First-principles data

Calculations on CuCrHfS₄ (No. 11) with DFT (r2SCAN) yield a Cu 3d orbital occupancy per atom of 9.7, a band center ε_3d − E_F of occupied Cu states of -2.23 eV, a Cr 3d orbital occupancy per atom of 4.7, a band center ε_3d − E_F of occupied Cr states of -2.34 eV, a Hf 5d orbital occupancy per atom of 2.7 and a S 3p orbital occupancy per atom of 4.7.

Experiment gives Ga (Cmcm) a volume of 18.68 Å³/atom (257 K, diffraction). Calculations on Ga (No. 63) with DFT (r2SCAN) yield an atomic volume of 18.1 A^3/atom.

Calculations on KNpTiO₅ (No. 15) with DFT (r2SCAN) yield a m_e* of 3.80 m0.

With r²SCAN shifted to the HSE06 gap, we obtain for Na₄Sc₃AsS₈ (No. 166) an ordinary refractive index at 589 nm of 2.93 and an index of refraction along c at a wavelength of 589 nm of 2.50.